Within N12, CdGa4Sb4Se [R3m] (+1.6% biaxial strain in the (0001) plane, other dimensions held) is found to have a calculated VBM–CBM gap of 0.0 eV. Within MS2, SnAlRu3Y [P-6m2] is found to have a calculated VBM–CBM gap of 0.0 eV. W2NbS3Te3 [Cm] (+2.4% biaxial strain parallel to (100), zero out-of-plane strain) was studied in optB88-vdW, where its calculated VBM–CBM gap equals 0.0 eV. ZnSrSi2O6 [R-3] (lattice fixed to that of SrZnC2O6) was studied in DFT (PBEsol), where its calculated VBM–CBM gap equals 4.3 eV. Within DFT (PBEsol), K4Sn4As2BiSb [I4mm] is found to have a calculated VBM–CBM gap of 0.0 eV. Al4Cu2AsPSe4 [C222] was studied in r2SCAN meta-GGA, where its calculated VBM–CBM gap equals 1.2 eV. Cd2SnSTe2 [P-3m1] was studied in HSE06 hybrid DFT, where its calculated VBM–CBM gap equals 0.0 eV. Within B3PW91, Cd2Hg2ZnTe5 [I-4m2] is found to have a calculated VBM–CBM gap of 1.1 eV. SmB5C [P4mm] was studied in PBEsol+SOC, where its calculated VBM–CBM gap equals 0.0 eV. Within HSE06 hybrid DFT, AgAuIn4 [P-6m2] is found to have a calculated VBM–CBM gap of 0.0 eV. Within B3LYP, CdI2-type silicon(IV) sulfide is found to have a calculated VBM–CBM gap of 2.7 eV. BiCr2IrO8 [Cmmm] was studied in MVS (remark: doubtful), where its calculated VBM–CBM gap equals 0.0 eV. Ag5Ca4Sr [P4/mmm] (biaxial ε_∥ = +0.5%, (001) plane) was studied in optB88-vdW, where its calculated VBM–CBM gap equals 0.0 eV. AuAgNa2Se2 [P-6m2] was studied in MS0, where its calculated VBM–CBM gap equals 0.0 eV. Within vdW-DF-cx, α-Ti3C2Si ([11-20], [0001] shear strain component = +0.75%) is found to have a calculated VBM–CBM gap of 0.0 eV. When unstrained Ti3C2Si (P63/mmc) is measured, the band gap is 0 eV (a metal, no gap). Within r2SCAN meta-GGA, HgSc4P4Te [R3m] is found to have a calculated VBM–CBM gap of 0.0 eV.